| compound | space group | case | theory | mean atomic volume [Å³/atom] | observed |
|---|---|---|---|---|---|
| Ni₂GeO₆ | C2/m, #12 | - | LDA+U | 10 | - |
| Ge2N2O | Cc | - | r2SCAN+D3(BJ)-ATM | 13 | Ge2N2O (Cmc21): volume 13.68 Å³/atom (diffraction) |
| Ru₃IrNi₂ | P3m1, #156 | - | r2SCAN | 13 | - |
| Sr2CuAgF8 | Fmmm | - | PBEsol | 15 | - |
| platinum digermanide (PtGe₂) | Pnnm, #58 | - | PBEsol | 17 | volume 17.39 Å³/atom (diffraction) |
| CaNiPt₂Al₂ | Cmmm, #65 | - | PBEsol | 16 | - |
| zinc-blende cadmium(II) sulfide | - | ε_[111] = +2.4%, uniaxial | LDA | 24 | unstrained CdS (F-43m): volume 24.81 Å³/atom (diffraction) |
| titanium(IV) sulfide (TiS₂) | P4₂/mnm, #136 | - | PBEsol | 19 | TiS2 (C2/m): volume 39.12 Å³/atom (diffraction) |
| GdScO3 | Pnma | -1% uniaxial strain along [001] | r2SCAN | 12 | unstrained GdScO3 (Pnma): volume 12.47 Å³/atom (diffraction) |
| MgZn3S3Se | Amm2 | -3% biaxial strain in the (001) plane | PET-OMAD-S (machine-learned potential) | 20 | - |
| yttrium monocarbide (YC) | R-3m, #166 | - | r2SCAN | 17 | - |
| Al₃B₂P₃As₂ | R3m, #160 | under biaxial strain of +1.5% in the (0001) plane | PBEsol | 18 | - |